In the lab, AgGaSe2 (I-42d) shows a volume of 24.42 Å³/atom (diffraction). TPSS predicts that silver selenogallate [P-4m2] has a volume of 25.5 Å³ per atom.
SevenNet-0+D3(BJ) (machine-learned potential) gives WMoP2Br2 [P3m1] (remark: doubtful: it relaxed to a cell whose proportions differ from the given one's by over 8%) a volume of 20.1 Å³ per atom.
PBEsol gives Ru2SiGe [R-3m] (periodic 4/4 multilayer) a volume of 12.9 Å³ per atom.
PBEsol gives TaNbAl6 [P4/nmm] (periodic 2/2 multilayer) a volume of 15.6 Å³ per atom.